Simulation summary

We ran DFT (r2SCAN) on Tl₃In₂AlCl₁₈ (P2₁2₁2, #18) and found that its volume is 29.0 Å^3/atom. We ran DFT (r2SCAN) on Co₃CuGe₄ (R3, #146) and found that its volume is 12.5 Å^3/atom. We ran r2SCAN+rVV10 on Ba₂FeO₃I (P4/nmm, #129) and found that its volume is 20.4 Å^3/atom. We ran r2SCAN+rVV10 on Ca₂AgSb (Fm3̄m, #225) and found that its volume is 26.1 Å^3/atom. When Co₂Ni₅Ga₄Sb₄ (R3̄m, #166) is calculated with r2SCAN+rVV10, the volume is 15.0 Å^3/atom. When Pb₂MnO₄ (P4₂/mbc, #135) is calculated with DFT (r2SCAN), the volume is 15.4 Å^3/atom. In the lab, Pb2MnO4 (P-421c) shows a volume of 14.98 Å³/atom (diffraction). When Na2SrGeS4 (I-42m) is calculated with DFT (r2SCAN), the volume is 24.1 Å^3/atom. When Na2SrGeS4 (R3c) is measured, the volume is 23.15 Å³/atom (296 K, diffraction). We ran DFT (r2SCAN) on CsAsSe2 (P21/c) and found that its volume is 35.4 Å^3/atom. When it is measured, the volume is 33.99 Å³/atom (292 K, diffraction). We ran DFT (r2SCAN) on Ba₂NiGe₂ (P1̄, #2) and found that its volume is 28.2 Å^3/atom. We ran r2SCAN+rVV10 on SiSe₂ (I4̄2d, #122) and found that its volume is 25.6 Å^3/atom. In experiments on SiSe2 (Ibam), the volume is 28.25 Å³/atom (diffraction). When Mn3Al2B2 (Cmmm) is calculated with DFT (r2SCAN), the volume is 10.9 Å^3/atom. When β-CrAsO₄ is calculated with DFT (r2SCAN), the volume is 11.2 Å^3/atom. We ran DFT (r2SCAN) on Ta3GaSi5 (C2) and found that its volume is 14.7 Å^3/atom. When Sr₄In (P2₁/c, #14) is calculated with DFT (r2SCAN), the volume is 47.8 Å^3/atom. When In18GeSb6S35 (Pm) is calculated with HSEsol, the volume is 23.2 Å^3/atom. When TiVC (I4̄2d, #122) is calculated with DFT (r2SCAN), the volume is 12.0 Å^3/atom. When rock-salt CoO (Fm-3m) is calculated with hybrid DFT (HSE06), the volume is 9.6 Å^3/atom. In the lab, it shows a volume of 9.68 Å³/atom (diffraction). We ran B3LYP on Ca₁₅HfSn₁₆O₄₈ (R3, #146) and found that its volume is 13.7 Å^3/atom. We ran DFT (r2SCAN) on Si₇B₅C₇ (Cm, #8) and found that its volume is 10.1 Å^3/atom. We ran r2SCAN+rVV10 on Tl₂Bi₂SnO₆ (P3̄, #147) and found that its volume is 19.0 Å^3/atom. When ordered KIn₀.₅Ga₀.₅S₂ (C2/c, #15) is calculated with DFT (r2SCAN), the volume is 26.7 Å^3/atom. We ran HSEsol on Hf₂TiO₆ (C2/c, #15) and found that its volume is 10.8 Å^3/atom. We ran HSEsol on Mg₁₆Ge₁₆Sb₃₁N (P2, #3) and found that its volume is 29.7 Å^3/atom. We ran DFT (r2SCAN) on CaMg₄O₅ (I4/m, #87) and found that its volume is 10.3 Å^3/atom. When In₂Ga₇Te₉ (C2/m, #12) is calculated with r2SCAN+rVV10, the volume is 34.5 Å^3/atom. We ran DFT (PBEsol) on HgIn₁₄Se₁₄ (R3, #146) and found that its volume is 31.2 Å^3/atom. We ran r2SCAN+rVV10 on Mg₁₀(CN₂)₉BrCl (P3m1, #156) and found that its volume is 11.7 Å^3/atom. We ran DFT (r2SCAN) on 3R β-CuSCN (R3m, #160) and found that its volume is 17.0 Å^3/atom. Measurements on CuSCN (Pbca) find a volume of 16.53 Å³/atom (diffraction). When YPtAlO₅ (Pbam, #55) is calculated with DFT (r2SCAN), the volume is 11.2 Å^3/atom. When NiTc2O8 (P-3m1) is calculated with r2SCAN+U+rVV10, the volume is 14.9 Å^3/atom. When Zn₃Si₅N₈ (P1, #1) is calculated with DFT (r2SCAN), the volume is 10.5 Å^3/atom. We ran DFT (r2SCAN) on Zn₂₀Ge₂Si₁₈AsN₃₉ (P1, #1) and found that its volume is 10.6 Å^3/atom.